| crystal | symmetry | system | experiment | functional | remark | conduction-band effective mass [mₑ] |
|---|---|---|---|---|---|---|
| ordered AlP0.2As0.8 | #8 | - | - | r2SCAN+D4 | doubtful | 0.32 |
| ordered SrZr0.5Hf0.5O3 | #25 | - | - | rSCAN | - | 0.60 |
| RuLaSr2O6 | #148 | -1.5% biaxial strain in the (11-20) plane | - | DFT-PBE | doubtful | 0.82 |
| ordered SrHf0.5Ti0.5O3 | #25 | - | - | rev-vdW-DF2 | - | 1.95 |
| ordered W0.75Mo0.25S1.5Se0.5 | #44 | +2% biaxial strain in the (010) plane | - | PBE+D3(BJ) | - | 0.53 |
| α-Ga2O3 | - | -1.5% biaxial strain in the (11-20) plane, other dimensions held | Ga2O3 (alpha (corundum, rhombohedral), R-3c): electron mass = 0.297 m_e (film, in the basal plane, infrared ellipsometry) | DFT-PBE | - | 0.22 |
| ordered W0.5Mo0.5Te2 | - | isolated sheet, -1.2% biaxial strain in its plane | - | DFT-PBE | - | 0.48 |
| Li7Ag2N3 | R-3m | - | - | DFT-PBE | - | 0.24 |
| Hf3GeO8 | #65 | - | - | DFT-r2SCAN | doubtful | 0.77 |
| γ-P3N5 | #44 | +2.4% biaxial strain in the (001) plane | - | DFT-PBEsol | - | 0.74 |
| Mg2CaSb2 | #164 | +2.4% uniaxial strain along [1-100], other dimensions held | - | DFT-PBEsol | - | 0.29 |
| NbNaS3 | #161 | - | - | DFT-PBEsol | - | 0.39 |